Simulation summary

| Crystal | Space group | Case | Functional | Result | measured |
|---|---|---|---|---|---|
| CdTiO3 | I4/mcm | - | optPBE-vdW | cell volume per atom 11.5 Å³/atom | CdTiO3 (Pna21): volume = 11.03 Å³/atom (diffraction) |
| PdSiSe3 | C2/m | +2% [100] uniaxial strain | GLLB-SC | hole effective mass mh* harmonically averaged over directions 1.191 m0 | - |
| BaHfAs2O8 | P-3m1 | at the lattice parameters of BaHfV2O8 | DFT (r2SCAN) | K0 64 GPa | - |
| Zr3In2Ga | P4/mmm | -1.5% uniaxial strain along [100] | optB86b-vdW | electronic density of states near the Fermi level (within about 0.2 eV) 0.745 states/eV per atom | - |
| Nb4MnRu | Pmmn | - | PET-OMat-S (machine-learned potential) | min. optical phonon freq. at Γ (imag. as negative) 65.77 1/cm | - |
| CdI2-type SiS2 | P-3m1 | - | r2SCAN+D3(BJ) | formation energy per atom -0.72 eV atom⁻¹ | SiS2 (Ibam): formation enthalpy = -250.6 kJ/mol (298 K) |
| Zr2Ir2Cu | C2/c | - | DFT (r2SCAN) | electronic density of states near the Fermi level (within about 0.2 eV) 0.794 states/eV per atom | - |
| PdPtGe | P63mc | - | DFT-PBEsol | electronic density of states near the Fermi level (within about 0.2 eV) 0.343 states/eV per atom | - |